DFT results

Stillinger-Weber (force field) predicts that monoclinic Cd4 Se3 Te3 Zn2 (space group #8) has a volume per atom of 29 A^3/atom.
SevenNet-0 (machine-learned potential) gives Pt3Au (space group Pm-3m) a volume per atom of 16 A^3/atom.
r2SCAN+rVV10 gives MnP-type NiSi (space group #62) a volume per atom of 12 A^3/atom. As measured, it has a volume of 12.10 Å³/atom (diffraction).
GGA-PBE predicts that Li2HfMoO6 (space group C2) has a volume per atom of 13 A^3/atom.
PET-OMat-S (machine-learned potential) predicts that tetragonal Al4 Co1 Cu1 (space group #123) has a volume per atom of 16 A^3/atom.
PET-MAD-S 1.6 (machine-learned potential) predicts that monoclinic Cd1 Hf4 Pd1 (space group #12) has a volume per atom of 20 A^3/atom.
DFT-LDA predicts that GeSi3 (space group C2/m) has a volume per atom of 20 A^3/atom.
DFT-LDA gives monoclinic Al1 As1 Ga3 N2 P1 (space group #8) a volume per atom of 15 A^3/atom.
DFT-LDA gives orthorhombic Al1 As1 Ga1 P1 (space group #26) a volume per atom of 21 A^3/atom.
r2SCAN meta-GGA predicts that cubic Ga4 N3 P1 (space group #215) has a volume per atom of 13 A^3/atom.
MACE-MPA-0 (machine-learned potential) gives rhombohedral Ag3 Au1 S2 (space group #155) a volume per atom of 25 A^3/atom. As measured, Ag3 Au1 S2 (P4132) has a volume of 19.13 Å³/atom (diffraction).
PET-OMat-S (machine-learned potential) gives trigonal In3 Ni2 (space group #164) a volume per atom of 18 A^3/atom. As measured, it has a volume of 17.65 Å³/atom (diffraction).
PET-OMat-S (machine-learned potential) gives orthorhombic Cu1 Mg1 Ni1 Y2 (space group #65) a volume per atom of 21 A^3/atom.
GGA-PBE gives monoclinic ordered NiAl0.5In2.5 (space group #10) a volume per atom of 21 A^3/atom.
MACE-MPA-0 (machine-learned potential) gives tetragonal Nb1 O4 Sc1 (space group #88) a volume per atom of 11 A^3/atom.
PBE+D3(BJ) predicts that hexagonal Hf1 Te2 (space group #186) has a volume per atom of 29 A^3/atom.
GGA-PBEsol predicts that CaAgP (space group P-62m) has a volume per atom of 19 A^3/atom. When CaAgP (P-62m) is measured, the volume is 19.93 Å³/atom (diffraction).
SevenNet-0 (machine-learned potential) gives trigonal Ir1 Te2 (space group #164) a volume per atom of 25 A^3/atom. Experiment gives Ir1 Te2 (C2) a volume of 23.77 Å³/atom (100 K, diffraction).
revPBE predicts that cubic Al3 B1 N4 (space group #215) has a volume per atom of 9 A^3/atom.
PET-MAD-S 1.6 (machine-learned potential) predicts that hexagonal Ge3 N6 P2 Sn3 (space group #174) has a volume per atom of 17 A^3/atom.
PET-OMat-S (machine-learned potential) predicts that orthorhombic Ge4 Nb1 Ti1 (space group #22) has a volume per atom of 16 A^3/atom.
AM05 predicts that BaSrZr2O6 (space group Amm2) has a volume per atom of 14 A^3/atom.
GGA-PBEsol predicts that monoclinic Ge1 Ni3 Ti2 (space group #5) has a volume per atom of 13 A^3/atom.
PET-OMAD-S (machine-learned potential) gives trigonal Cd1 S1 Se1 Zn1 (space group #156) a volume per atom of 23 A^3/atom.
GGA-PBEsol predicts that TlSe-type TlInSe2 has a volume per atom of 27 A^3/atom. As measured, it has a volume of 27.90 Å³/atom (diffraction).
GGA-PBE predicts that monoclinic O5 Ta1 V1 (space group #10) has a volume per atom of 16 A^3/atom. Experimentally, O5 Ta1 V1 (Pnma) has a volume of 16.19 Å³/atom (diffraction).
GGA-PBEsol gives tetragonal Nb1 O4 Ti1 (space group #119) a volume per atom of 12 A^3/atom.
DFT-LDA predicts that orthorhombic Al1 Mg1 O4 Sc1 (space group #74) has a volume per atom of 10 A^3/atom.
GGA-PBEsol gives In4Se3S (space group Pm-3m) a volume per atom of 24 A^3/atom.
DFT-LDA gives α-TiCl3 (space group #148) a volume per atom of 20 A^3/atom. Measurements on TiCl3 (R-3) find a volume of 24.04 Å³/atom (diffraction).
EAM (force field) gives orthorhombic Pb4 Pt1 (space group #68) (remark: doubtful: it relaxed to a cell whose proportions differ from the given one's by over 8%) a volume per atom of 29 A^3/atom. Measurements on Pb4 Pt1 (P4/nbm) find a volume of 26.55 Å³/atom (diffraction).
GGA-PBEsol predicts that orthorhombic Al1 As1 In3 Sb3 (space group #38) has a volume per atom of 31 A^3/atom.